First-principles data

RbCdCl2Br (#123), on the lattice of CsCdCl2Br by evGW@r2SCAN → calculated minimum direct band gap 4.999 eV
Co5AlCu (#107) by PET-OMat-S (machine-learned potential) → single-crystal elastic constant C44 140.0 GPa, isotropic Poisson ratio (VRH) 0.331, longitudinal wave velocity of the polycrystalline aggregate 5.647 km s⁻¹, transverse sound velocity v_t of the polycrystalline aggregate 2.841 km s⁻¹, elastic Debye temperature θ_D 422.7 K
Sc3Ni (#63) by AM05 → DOS within ~0.2 eV of E_F 1.516 states/eV per atom
CsAuHgO2 (Cmme) by r²SCAN → V/N 22 Å^3/atom
Sn3Br4I2 (#164), +2% biaxial strain in the (0001) plane, other dimensions held by r²SCAN → calculated VBM–CBM gap 2.1 eV
Sc2Rh4ZnPb (#166) by r2SCAN+rVV10 → ΔE_f -0.8 eV per atom
HfTe (#129), +2.4% biaxial strain in the (001) plane by r2SCAN+D3(BJ) → V/N 25 Å^3/atom
Ca3Au2AgAl3 (#189) by SG4 → V/N 21 Å^3/atom
Zr2Sn2S7Se (#8) by HSE → calculated VBM–CBM gap 1.0 eV
Ga2PSb (#156), P3m1 order with 12% unlike pairs by HSE → calculated VBM–CBM gap 0.0 eV
USb2 (#62) by HSE → DOS within ~0.4 eV of E_F 0.327 states/eV per atom, spin polarization ratio near the Fermi energy 53.66 %, largest atomic spin magnetic moment 2.032 Bohr magnetons [measured: USb2 (P4/nmm): ordered moment = 1.9 μB (single crystal, for U, elastic neutron scattering)]
Sr4Cd3Ga (#25) by PET-MAD-S 1.6 (machine-learned potential) → ΔE_f -0.3 eV per atom
BeCd3S4 (#121) by LDA (VWN) → calculated VBM–CBM gap 1.4 eV
Cd2Sn2HgTe5 (#2), P-1 order with 56% unlike pairs by vdW-DF2 (remark: doubtful: it includes the strain energy of another functional's geometry) → relative energy E_rel (reference: C2/m ordering) -0.170 meV per atom
Ni2AgCu5 (C2/m), +1% uniaxial strain along [001] by HSE → DOS within ~0.2 eV of E_F 0.245 states/eV per atom, spin polarization ratio near the Fermi energy -14.31 %, largest atomic spin magnetic moment 0.875 Bohr magnetons
CTe2 (#136), at 0.5 GPa by r²SCAN (remark: doubtful) → hole eff. mass (directional harmonic avg.) 0.540 mₑ